DFT results

- cubic Ba2ZrNbO6 (space group No. 225): DFT-PBE D_calc 6.341 g/cc, mean distance to the closest neighbouring atom 2.234 angstrom, a-axis lattice constant 8.345 angstrom, mean distance d_avg of the 6 nearest atoms from the Nb site 2.045 angstrom
- CsTlF3 (space group Fm-3m): DFT (LDA) D_calc 6.459 g/cc, mean distance to the closest neighbouring atom 2.421 angstrom, a-axis lattice constant 9.325 angstrom, mean distance d_avg of the 2 nearest atoms from the F site 2.331 angstrom [measured: a = 9.545 Å (synchrotron powder XRD)]
- LiMg14FeO16 (space group P4/mmm): DFT-PBEsol D_calc 3.676 g/cc, mean distance to the closest neighbouring atom 2.053 angstrom, a-axis lattice constant 8.419 angstrom, unit cell dimension c 4.199 angstrom, mean distance d_avg of the 6 nearest atoms from the Fe site 2.055 angstrom
- monoclinic TaWS4 (space group No. 8): PBE+D3(BJ) D_calc 7.624 g/cc, mean distance to the closest neighbouring atom 2.423 angstrom, a-axis lattice constant 11.98 angstrom, b-axis length 3.233 angstrom, unit cell dimension c 5.616 angstrom, conventional-cell β 99.03 degrees
- monoclinic InAlAsSb (space group No. 6): DFT-r2SCAN D_calc 4.879 g/cc, mean distance to the closest neighbouring atom 2.585 angstrom, a-axis lattice constant 7.506 angstrom, b-axis length 4.331 angstrom, unit cell dimension c 7.517 angstrom, conventional-cell β 109.5 degrees
- cubic Rb3In (space group No. 225), at 6 GPa: DFT-PBEsol D_calc 4.544 g/cc, mean distance to the closest neighbouring atom 3.532 angstrom, mean distance d_avg of the 12 nearest atoms from the Rb site 3.714 angstrom
- Nb2CSb MAX phase (space group No. 194): DFT-r2SCAN D_calc 8.309 g/cc, mean distance to the closest neighbouring atom 2.400 angstrom, a-axis lattice constant 3.385 angstrom, unit cell dimension c 12.87 angstrom, mean distance d_avg of the 6 nearest atoms from the Sb site 2.892 angstrom [measured: a = 3.329, c = 13.21 Å (powder, X-ray diffraction)]
- A15 Nb3Al (space group No. 223), -0.5% uniaxial strain parallel to [110]: DFT-PBE (remark: doubtful: the cells may differ in a second way, such as a distortion that only some of them made, so their differences needn't come from the stated change) D_calc 7.232 g/cc, mean distance to the closest neighbouring atom 2.668 angstrom, d_min(Nb–first shell) 2.594 angstrom, longest Nb bond length in the first coordination shell 3.241 angstrom, mean transverse normal strain 0.376 % [measured: unstrained Nb3Al (Pm-3n): density = 7.29 g/cm³]
- rhombohedral Sb2CS (space group No. 160): DFT-PBEsol D_calc 5.912 g/cc, mean distance to the closest neighbouring atom 2.320 angstrom, a-axis lattice constant 3.470 angstrom, unit cell dimension c 23.24 angstrom, mean first-shell distance at the Sb site 2.244 angstrom
- Y2Li2MgSn (space group P-6m2): DFT-PBE D_calc 3.791 g/cc, mean distance to the closest neighbouring atom 2.945 angstrom, a-axis lattice constant 4.802 angstrom, unit cell dimension c 7.343 angstrom, mean first-shell distance at the Li site 3.081 angstrom
- tetragonal CrHfN2 (space group No. 123): DFT-PBE D_calc 10.11 g/cc, a-axis lattice constant 3.118 angstrom, unit cell dimension c 4.370 angstrom, mean distance d_avg of the 6 nearest atoms from the Hf site 2.198 angstrom
- In2O (space group Pn-3m): DFT-r2SCAN D_calc 6.397 g/cc, mean distance to the closest neighbouring atom 2.179 angstrom, a-axis lattice constant 5.033 angstrom, mean distance d_avg of the 2 nearest atoms from the In site 2.179 angstrom [measured: In2O (phase not stated): density = 6.99 g/cm³]